Simulation summary

Task: estimate the r2SCAN result for TaW2Al5 (space group P4/mmm).
Answer: cell volume per atom 15.4 Å^3/atom

Task: estimate the r2SCAN result for InS (space group I4/mmm) (at 0.5 GPa).
Answer: cell volume per atom 22.2 Å^3/atom
As measured, InS (Pnnm) at ambient pressure has a volume of 23.29 Å³/atom (diffraction).

Q: What does PBEsol give for orthorhombic Y₂S₃ (space group Fddd) (-2% equibiaxial strain in (001))?
A: The cell volume per atom is 24.3 Å^3/atom.
As measured, unstrained Y2S3 (P21/m) has a volume of 23.57 Å³/atom (293 K, diffraction).

Q: What does rVV10 give for rhombohedral SnSc₆Te₁₀ (space group R3̄m)?
A: The cell volume per atom is 31.1 Å^3/atom.

Task: estimate the PBEsol result for tetragonal WGe₂ (space group I4/mmm) (+1.2% equibiaxial strain in (110)).
Answer: cell volume per atom 15.2 Å^3/atom

Task: estimate the vdW-DF-C09 result for RbAuF6 (space group R-3) (+0.5% biaxial strain in the (0001) plane).
Answer: cell volume per atom 15.5 Å^3/atom

Q: What does PBEsol give for hexagonal YRu₃B₂ (space group P6/mmm)?
A: The cell volume per atom is 12.9 Å^3/atom.
Measurements on YRu3B2 (P6/mmm) find a volume of 13.13 Å³/atom (diffraction).

Task: estimate the HSE06 result for orthorhombic RhAgCu₂ (space group Pmm2).
Answer: cell volume per atom 13.8 Å^3/atom

Task: estimate the SevenNet-0+D3(BJ) (machine-learned potential) result for rhombohedral ordered GaTe₀.₂₅Se₀.₇₅ (space group R3m).
Answer: cell volume per atom 25.9 Å^3/atom

Task: estimate the BEEF-vdW result for PdNiGe2 (space group P21/m).
Answer: cell volume per atom 15.5 Å^3/atom

Q: What does r2SCAN give for rhombohedral Ga₄Al₃P₂As₅ (space group R3m)?
A: The cell volume per atom is 22.1 Å^3/atom.

Q: What does r2SCAN give for rhombohedral ZrNb₂WC₄ (space group R3m)?
A: The cell volume per atom is 11.4 Å^3/atom.

Task: estimate the PBEsol result for cubic ZrCoPtAl (space group F4̄3m).
Answer: cell volume per atom 15.2 Å^3/atom

Task: estimate the SevenNet-l3i5 (machine-learned potential) result for orthorhombic Ag₃VSe₄ (space group Ima2).
Answer: cell volume per atom 25.3 Å^3/atom

Task: estimate the r2SCAN result for tetragonal Zn₇CuO₈ (space group P4/mmm) (-1% equibiaxial strain in (110)).
Answer: cell volume per atom 9.6 Å^3/atom

Task: estimate the r2SCAN result for rhombohedral Al₄B₃Sb₃As₄ (space group R3m).
Answer: cell volume per atom 21.3 Å^3/atom